DFT results

formula; symmetry; case; method; remark; result; experimental value
rhombohedral Cd6Hg2S3Se5; No. 160; -; PET-OMAD-S (machine-learned potential); -; formation energy -0.38 eV/atom; -
rhombohedral Ga5AlP2As4; No. 146; at a pressure of 6 GPa; GFN1-xTB (tight binding); -; volume per atom 21.3 Å³/atom; -
Au2BaSnO4; P-3m1; -; MACE-MPA-0 (machine-learned potential); -; "elastic stiffness c44 11.88 GPa; ν_VRH 0.357; polycrystalline P-wave velocity 3.158 km s⁻¹; isotropic aggregate V_S 1.489 km s⁻¹; θ_D^el 185.1 K"; -
rhombohedral GaAlNAs; No. 160; -; DFT-PBE; -; "lattice constant a 3.549 Å; c-axis lattice parameter 18.25 Å; mass density 4.646 g/cm^3; average distance from each atom to its closest neighbor 2.110 Å; minimum first-shell coordination distance d_min of Ga 1.997 Å; largest Ga–ligand distance in the first coordination shell 1.997 Å"; -
orthorhombic TaNbSiGe; No. 25; at a pressure of 3 GPa; DFT (LDA); -; DOS near E_F (about ±0.2 eV) 0.375 states/eV per atom; -
tetragonal PbTiO2S; No. 99; at a pressure of 5 GPa; DFT-PBE; -; relative volume change -5.424 %; -
InSe; -; 2D sheet, uniaxially strained in-plane by +1.2%, normal to a shortest lattice vector; PBE0@PBE; -; IP 6.74 eV; -
rhombohedral Pb2HfTiO6; No. 160; -; DFT-PBE; -; computed smallest valence-to-conduction band gap at the same k-point 2.778 eV; -
wurtzite InP; -; ε_biax = -1% in the (0001) plane; WC; -; volume per atom 25.2 Å³/atom; unstrained InP (F-43m): volume = 25.03 Å³/atom (diffraction)
orthorhombic Na2NiO2; No. 71; -; DFT-PBEsol; -; formation energy -1.23 eV/atom; -
trigonal Cu2GaAlO4; No. 164; -; hybrid DFT (HSE06); -; computed smallest valence-to-conduction band gap at the same k-point 4.031 eV; -
orthorhombic ZnSc2S2Se2; No. 35; -; DFT-PBE; -; effective mass of electrons 0.40 m_e; -
Nb4AlN5; R-3m; -; MACE-MPA-0 (machine-learned potential); -; bulk modulus B 291 GPa; -
monoclinic NaVSe2O8; No. 12; -; DFT (r2SCAN); -; magnetic moment 0.00 μ_B/atom; -
cubic perovskite SrNbO3; No. 221; -1.5% uniaxial deformation along [110]; DFT (r2SCAN); -; DOS near E_F (about ±0.2 eV) 0.246 states/eV per atom; -
orthorhombic W2VN3; No. 71; -; MACE-MPA-0 (machine-learned potential); not the ground state; volume per atom 9.8 Å³/atom; -
orthorhombic Ta2O5; No. 65; +2.25% biaxial strain in (001), no Poisson relaxation; r2SCAN0; -; computed band gap 4.58 eV; unstrained Ta2O5 (phase not stated): band gap = 3.9 eV
trigonal AuSbPF; No. 156; -; PET-MAD-S 1.6 (machine-learned potential); doubtful: it includes the strain energy of another functional's geometry; formation energy -0.41 eV/atom; -
tetragonal HfZrC2; No. 123; under uniaxial strain of -3.6% in the [001] direction, other dimensions fixed; PW91; -; DOS near E_F (about ±0.2 eV) 0.132 states/eV per atom; -
HfZrTi2O8; Cm; +2.25% shear strain between [010] and [100]; DFT (r2SCAN); doubtful; hole effective mass (harmonic mean over directions) 5.042 m_e; -
rhombohedral AlBAs2; No. 160; cell parameters taken from GaBAs2; SevenNet-l3i5 (machine-learned potential); -; frequency of the lowest Γ-point optical mode (negative values denote imaginary frequencies) 89.84 1/cm; -
zinc blende GaN; No. 216; ε_biax = -2.4% in the (001) plane; PBE+D3(BJ)-ATM; -; "E_strained − E_unstrained 11.07 meV/atom; average in-plane stress (tensile positive) -6.578 GPa"; -
monoclinic TiSi2O6; No. 5; ε_biax = +0.5% in the (100) plane; DFT-PBEsol; -; "hole effective mass (harmonic mean over directions) 2.681 m_e; E_strained − E_unstrained -0.062 meV/atom; average in-plane stress (tensile positive) 0.202 GPa"; -
orthorhombic Hg3AsBi; No. 67; -; DFT-PBE; -; volume per atom 28.9 Å³/atom; -
YGa3; Pm-3m; -; rev-vdW-DF2; -; bulk modulus B 70 GPa; -
wurtzite ZnO; P63mc; -; B3LYP; -; computed band gap 2.88 eV; band gap = 3.2 eV (bulk)
monoclinic FeCoNi2; No. 12; -; MEAM (force field); -; volume per atom 11.3 Å³/atom; -
NbN; Fm-3m; -; DFT (r2SCAN); doubtful: the cell's symmetry or starting geometry may have kept it from a lower structure; elastic stiffness c44 85.34 GPa; C44 = 117 GPa (295 K, neutron scattering)
pyrochlore Lu2Zr2O7; -; -; r2SCAN+D3(BJ); -; formation energy -3.75 eV/atom; -
Pt3Al7; Im-3m; -; DFT (LDA); -; "mass density 7.856 g/cm^3; average distance from each atom to its closest neighbor 2.537 Å; lattice constant a 8.682 Å; mean radius of the first coordination shell around the aluminum site 2.636 Å"; -
zinc blende SiC; -; ε_biax = +3% in the (001) plane; GFN1-xTB (tight binding); -; computed band gap 1.69 eV; unstrained SiC (β (cubic, diamond-type), F-43m): band gap = 2.2 eV
cubic LiAg2Cd; No. 225; -; DFT-PBEsol; -; "elastic stiffness c44 38.64 GPa; ν_VRH 0.424"; -